Simulation summary

NaCl-type KBr, at a pressure of 2 GPa / PBE+D3 / calculated bandgap: 4.6 eV; vs expt.: KBr (Fm-3m) at ambient pressure: band gap = 7.5 eV
hexagonal MoSSe (P-6m2), sheared by +6.75% between the [11-20] and [1-100] axes / LDA / calculated bandgap: 0.7 eV; vs expt.: MoSSe (P3m1): optical gap = 1.68 eV (film, 1 layer, photoluminescence)
Co10B4CTe (I422), -1% biaxial strain in the (001) plane / PBE / calculated bandgap: 0.0 eV
orthorhombic In2GaPAs2 (Imm2), +1.5% (100) biaxial strain / WC / calculated bandgap: 0.0 eV
trigonal ZnHg2STe2 (P3m1) / r2SCANh (remark: doubtful: the run may have ended in a false, metastable or unconverged electronic or spin state) / calculated bandgap: 0.3 eV
orthorhombic W2MoSi6 (C222), +3% (001) biaxial strain / LDA / calculated bandgap: 0.0 eV
rhombohedral Li8HfO6 (R-3), -1.2% (11-20) biaxial strain / PBE0@PBE / calculated bandgap: 8.1 eV
orthorhombic Ge2SbTe2I3 (Cmcm) / LDA / calculated bandgap: 0.0 eV